HSE03 predicts that the (110) face of zinc blende AlN (4.7 Å film) has a calculated minimum vertical band gap of 3.053 eV. As measured, AlN (F-43m) has a smallest direct gap of 5.93 eV (film, spectroscopic ellipsometry).
TPSS gives the lithium arsenide Li3As (space group Fm-3m) a calculated minimum vertical band gap of 2.505 eV.
LDA gives a sheet of Ge2SeTe (space group P21/m) (2 layers) (remark: doubtful: the cells may differ in a second way, such as a distortion that only some of them made, so their differences needn't come from the stated change) a calculated minimum vertical band gap of 0.440 eV.
HSE06+D4 gives the (110) face of CaISbSr (space group P4/mmm) (13.2 Å film) a calculated minimum vertical band gap of 0.897 eV.